Computed values

| crystal | space group | system | functional | remark | result | measured |
|---|---|---|---|---|---|---|
| CsAuLiCl3 | Ama2 | - | PBEsol+U | - | computed electronic band gap 2.50 eV | - |
| InAuO3 | C2/c | - | PBE | - | mean In-site bond distance (CN = 4) 2.182 Å | - |
| BN | Fmm2 | - | LDA | without LO-TO splitting | ω_max(Γ) 1391 cm-1 | BN (hexagonal, P63/mmc): highest zone-centre phonon 1370 cm⁻¹ (Lorentz oscillator parameters from literature infrared data) |
| Ta2LuYO8 | C2 | +3% uniaxial strain along [010] | r2SCAN | - | unit-cell parameter a 6.932 Å; b 11.24 Å; unit-cell parameter c 5.019 Å; crystal density 8.463 g cm⁻³; avg. NN distance rNN 1.960 Å; min. Ta–1NN distance 1.868 Å | - |
| NiFe2 | P-3m1 | - | EAM (force field) | - | cell volume per atom 11.0 Å3/atom | - |
| Pt3Ru3La2B4 | P6/mmm | -3% biaxial strain in the (10-10) plane | PBEsol | - | computed electronic band gap 0.00 eV | - |
| SiGeO4 | P21/c | +0.75% biaxial strain in the (001) plane | rigid-ion Morse (force field) | - | E_strained − E_unstrained 1.413 meV per atom; average in-plane stress (tensile positive) 3.216 GPa | - |
| AlY3O6 | R3 | - | SevenNet-0 (machine-learned potential) | - | formation enthalpy -3.35 eV per atom | - |
| PdCo3 | P-6m2 | - | WC | - | electronic density of states near the Fermi level (within about 0.2 eV) 0.977 states/eV per atom; average vF 2.996 10⁵ m/s; near-EF spin polarization -67.99 %; highest spin moment of any atom 1.721 μB | - |
| MgMn2O4 | I41/a | - | r2SCAN | not the ground state | unit-cell parameter a 6.049 Å; unit-cell parameter c 8.247 Å; crystal density 4.362 g cm⁻³; avg. NN distance rNN 1.939 Å | - |
| CuPt-ordered Ga0.5Al0.5As | - | -1% biaxial strain in the (0001) plane | PBE | without LO-TO splitting | ω_max(Γ) 352 cm-1 | - |
| SiGeP2O | P2_1 | +1.5% biaxial strain in the (010) plane | LAK | - | effective mass of electrons 0.46 mₑ | - |
| YIn2AlO6 | R3 | on the lattice of ScIn2AlO6 | PBEsol | without LO-TO splitting | ω_max(Γ) 689 cm-1 | - |
| ordered Ta0.25Nb0.75N | Pmm2 | - | PET-OMAD-S (machine-learned potential) | - | bulk modulus K 299 GPa | - |
| Sc2LuLaO6 | Pm | - | SevenNet-0+D3(BJ) (machine-learned potential) | - | formation enthalpy -3.57 eV per atom | - |
| ordered Ga0.75Al0.25Sb | P3m1 | - | PET-OMAD-S (machine-learned potential) | - | cell volume per atom 28.7 Å3/atom | - |
| AlW2 | P4_2/mnm | - | PET-OMat-S (machine-learned potential) | - | cell volume per atom 15.5 Å3/atom | - |
| layered α-AlLiO2 | - | - | HSE06@PBE | - | computed electronic band gap 8.32 eV | - |
| ordered Ta0.5Nb0.5N | P4/mmm | - | revTPSS | - | cell volume per atom 10.8 Å3/atom | - |
| ordered Ge0.6Si0.4 | R-3m | -1.2% biaxial strain in the (0001) plane | PBEsol | - | cell volume per atom 21.2 Å3/atom | - |
| BaGa2ZrO6 | P4/mmm | on the lattice of BaAl2ZrO6 | r2SCAN | - | harmonic average of the effective mass of holes over crystal directions 1.091 mₑ | - |
| D019 SnV3 | P6_3/mmc | - | PBEsol | - | unit-cell parameter a 5.578 Å; unit-cell parameter c 4.468 Å; crystal density 7.490 g cm⁻³; avg. NN distance rNN 2.578 Å | a = 5.694, c = 4.555 Å (diffraction) |
| InGaN2 | P-4m2 | +1% biaxial strain in the (001) plane | HSE06@PBE | - | computed minimum direct band gap 1.330 eV | In0.5Ga0.5N (alloy, wurtzite, P63mc): band gap 1.75 eV (film, 295 K, optical absorption) |
| Ni2PtFe3 | C2/m | +2% biaxial strain in the (001) plane | PET-OMat-S (machine-learned potential) | - | E_strained − E_unstrained 7.874 meV per atom; average in-plane stress (tensile positive) 5.064 GPa | - |